crystal & symmetry & system & functional & result & measured \\
\hline
Sr3Y2O6 & P-3m1 & - & r2SCAN+rVV10 & crystallographic density D$_{x}$ 5.27 g/cm3; atomisation energy per atom 6.30 eV atom⁻¹ & - \\
Li$_{5}$Si$_{3}$B$_{12}$ & I$\bar{4}$m2 & - & DFT-r2SCAN & elastic shear modulus 64 GPa; Young's modulus 160 GPa & - \\
MgBeTe$_{2}$ & Pna2$_{1}$ & (210) facet & DFT-r2SCAN & surface energy 0.33 J m⁻² & - \\
Li$_{2}$AgTaTe$_{4}$ & P$\bar{4}$2m & - & DFT-HSE06 & highest principal lattice thermal conductivity at 300 K from the Peierls–Boltzmann equation with the HSE06 hybrid functional 3.49 W/mK & - \\
InGa & P4/mmm & (211) surface & r2SCAN+rVV10 & surface energy 0.52 J m⁻² & - \\
Ca$_{4}$SnO$_{5}$ & I4 & - & DFT-HSE06 & calculated band gap 2.89 eV & - \\
Al$_{2}$SnO$_{5}$ & Cm & temperature: 300, grain: 1 & DFT-r2SCAN & r2SCAN Boltzmann-transport lattice thermal conductivity κ$_{l}$ along the best-conducting direction at 300 K 38.78 W/mK; average lattice thermal conductivity κ$_{L}$ at 300 K without isotope scattering (Boltzmann transport equation, r2SCAN) 24.09 W/mK; four-phonon contribution to the total scattering rate of heat-carrying phonons at 300 K (BTE, r2SCAN) 4.5 %; r2SCAN BTE mean free path Λ$_{50}$ at 50% thermal conductivity accumulation at 300 K 67.1 nm; BTE-calculated LTC along the a axis at 300 K using r2SCAN 14.58 W/mK; b-axis lattice thermal conductivity at 300 K from the Boltzmann transport equation with r2SCAN 38.78 W/mK & - \\
Rb$_{2}$Sn$_{2}$O$_{3}$ & R$\bar{3}$m & - & DFT-HSE06 & calculated band gap 1.64 eV & - \\
CaBi$_{2}$ & Cmcm & - & rev-vdW-DF2 & crystallographic density D$_{x}$ 8.29 g/cm3; energy above the lowest-energy combination of other phases -28 meV atom⁻¹; DOS at E$_{F}$ 0.33 per eV per atom & - \\
KNaPbCd$_{3}$O$_{6}$ & P3$_{1}$12 & (11$\bar{2}$2) facet & DFT-r2SCAN & surface energy 0.74 J m⁻² & - \\
Pd$_{2}$Ag$_{11}$Zn$_{7}$ & P4/mmm & (115) facet & DFT-PBEsol & vacuum work function 4.69 eV & - \\
orthorhombic ZnTi$_5$B$_3$N$_2$ & Cmcm, #63 & - & DFT-r2SCAN & volume 10.4 A^3/atom & - \\
orthorhombic CdP$_{2}$ & - & - & r2SCAN+rVV10 & calculated band gap 1.59 eV & CdP2 (P43212): band gap = 2.06 eV (single crystal, 300 K) \\
CsPbF$_{3}$ & Ima2 & - & r2SCAN+rVV10 & calculated band gap 4.34 eV & - \\
ScAl5N5 & P3m1 & - & DFT-r2SCAN & bulk modulus K 182 GPa & - \\
ZrTiTa4O8N4 & P-1 & - & evGW0 & calculated band gap 3.73 eV & - \\
MgAl2As2Se & Imm2 & - & r2SCAN+rVV10 & bulk modulus K 66 GPa & - \\
Ba$_{2}$Ni$_{2}$Ir & R$\bar{3}$m & - & r2SCAN+rVV10, from the optical spectrum & conduction-electron plasma energy 3.04 eV & - \\
NiBe$_{4}$Zn & F$\bar{4}$3m & - & DFT-PBEsol & electron-phonon resistivity at 300 K 10.7 μΩ·cm & - \\
Ga4Hf3Ge2O16 & C2/m & - & DFT-r2SCAN & bulk modulus K 200 GPa & - \\
MnGeO$_{4}$ & P2/c & - & DFT-r2SCAN & bulk modulus K 250 GPa & - \\
CaDy2Ta2WN6 & Cmcm & - & DFT-r2SCAN & crystallographic density D$_{x}$ 11.70 g/cm3; energy above the lowest-energy combination of other phases 37 meV atom⁻¹ & - \\
MgGa2Se4 & I-4 & - & r2SCAN+rVV10 & crystallographic density D$_{x}$ 4.53 g/cm3; energy above the lowest-energy combination of other phases -8 meV atom⁻¹; atomisation energy per atom 3.59 eV atom⁻¹ & - \\
Zr$_{3}$Nb$_{2}$Zn & P4mm & spin-orbit: if heavy & r2SCAN with the coupling to phonons & r2SCAN electronic specific heat coefficient γ, including any spin-orbit correction 26.08 mJ/(mol K²) & - \\